{"compound": "ZnSnN2", "space_group": "Pmc2_1", "method": "r²SCAN+rVV10", "volume [Å³ per atom]": 13.3}
{"compound": "K2PdP2", "space_group": "Cmcm", "method": "r²SCAN+rVV10", "volume [Å³ per atom]": 25.7, "expt.": "volume = 26.05 Å³/atom (diffraction)"}
{"compound": "Ag2Se", "space_group": "I4_132", "method": "r2SCAN meta-GGA", "volume [Å³ per atom]": 20.9, "expt.": "Ag2Se (P212121): volume = 19.86 Å³/atom (290 K, diffraction)"}
{"compound": "SrHg4Cd", "space_group": "P-6", "method": "r2SCAN meta-GGA", "volume [Å³ per atom]": 26.4}
{"compound": "Zn2Si2As3P", "space_group": "C2", "method": "r2SCAN meta-GGA", "volume [Å³ per atom]": 20.8}
{"compound": "NiPt3O6", "space_group": "Cmmm", "method": "r²SCAN+U", "volume [Å³ per atom]": 11.2}
{"compound": "Li3Cu", "space_group": "Pnma", "method": "r2SCAN meta-GGA", "volume [Å³ per atom]": 17.0}
{"compound": "Lu5CN4", "space_group": "I4/mmm", "method": "r2SCAN meta-GGA", "volume [Å³ per atom]": 13.5}
{"compound": "LiGa2F6", "space_group": "P42/mnm", "method": "r2SCAN meta-GGA", "volume [Å³ per atom]": 11.4}
{"compound": "Na4ZnP2", "space_group": "R-3m", "method": "r2SCAN meta-GGA", "volume [Å³ per atom]": 24.8}
{"compound": "TiNb2O6", "space_group": "P321", "method": "r2SCAN meta-GGA", "volume [Å³ per atom]": 11.2}
{"compound": "PdGe", "space_group": "Cmcm", "method": "r2SCAN meta-GGA", "volume [Å³ per atom]": 16.1, "expt.": "PdGe (Pnma): volume = 15.75 Å³/atom (diffraction)"}
{"compound": "CdTc2O8", "space_group": "P-3m1", "method": "optB86b-vdW", "volume [Å³ per atom]": 15.6}
{"compound": "AgZn2InS4", "space_group": "I-42m", "method": "r2SCAN meta-GGA", "volume [Å³ per atom]": 21.9}
{"compound": "Dy6TeO12", "space_group": "P2_1/c", "method": "r2SCAN meta-GGA", "volume [Å³ per atom]": 13.6}
{"compound": "cubic perovskite NdAlO3", "method": "r2SCAN meta-GGA", "volume [Å³ per atom]": 10.5, "expt.": "NdAlO3 (R-3c): volume = 10.69 Å³/atom (diffraction)"}
{"compound": "Au3NbTe3Se", "space_group": "R3m", "method": "r²SCAN+rVV10", "volume [Å³ per atom]": 26.4}
{"compound": "Cu3Au2", "space_group": "I4/mmm", "method": "r²SCAN+rVV10", "volume [Å³ per atom]": 13.7}
{"compound": "KBiTe2", "space_group": "R-3m", "method": "r²SCAN+rVV10", "volume [Å³ per atom]": 36.4}
{"compound": "AgGa3As2S2", "space_group": "P-4m2", "method": "HSE06 hybrid DFT", "volume [Å³ per atom]": 22.5}
{"compound": "Y2W3O12", "space_group": "C2/c", "method": "r²SCAN0", "volume [Å³ per atom]": 16.4}
{"compound": "Li2LuYFe2H12", "space_group": "P-4m2", "method": "r2SCAN meta-GGA", "volume [Å³ per atom]": 8.4}
{"compound": "CaB4", "space_group": "Pnma", "method": "r2SCAN meta-GGA", "volume [Å³ per atom]": 9.8}
{"compound": "Si2Te3", "space_group": "P-3", "method": "HSE06 hybrid DFT", "volume [Å³ per atom]": 41.0}